Calculated properties

Task: estimate the r2SCAN+D4 result for La5Au2Bi3Sb2 (I4/mmm).
Answer: cell volume per atom 32 Å3/atom

Q: What does DFT (r2SCAN) give for La₃ZnO₆ (Cmc2₁)?
A: The cell volume per atom is 16 Å3/atom.

Experimentally, BaZn2(AsO4)2 (P21/c) has a volume of 15.90 Å³/atom (diffraction).
Q: What does DFT (r2SCAN) give for BaZn₂(AsO₄)₂ (C2/c)?
A: The cell volume per atom is 16 Å3/atom.

Q: What does DFT (r2SCAN) give for Ti₇C₆ (R3̄m)?
A: The cell volume per atom is 11 Å3/atom.

As measured, InPO4 (Cmcm) has a volume of 11.75 Å³/atom (diffraction).
Q: What does DFT (r2SCAN) give for indium phosphate (P3₁21)?
A: The cell volume per atom is 14 Å3/atom.

Task: estimate the DFT (r2SCAN) result for Ba₆Al₁₂O₂₃(O₂) (C2).
Answer: cell volume per atom 15 Å3/atom

Q: What does r2SCAN+rVV10 give for GaBi (P-3m1)?
A: The cell volume per atom is 30 Å3/atom.

Q: What does DFT (r2SCAN) give for TaAg₆Al₂ (I4/mmm)?
A: The cell volume per atom is 17 Å3/atom.

Q: What does DFT (r2SCAN) give for Li₂VB₄ (R3̄m)?
A: The cell volume per atom is 10 Å3/atom.

Task: estimate the DFT (r2SCAN) result for V₆CN (C2).
Answer: cell volume per atom 11 Å3/atom

Q: What does DFT (r2SCAN) give for LaFe2Al3 (P6/mmm)?
A: The cell volume per atom is 18 Å3/atom.

Task: estimate the r2SCAN+rVV10 result for lutetium oxyselenide (P6₃/mmc).
Answer: cell volume per atom 16 Å3/atom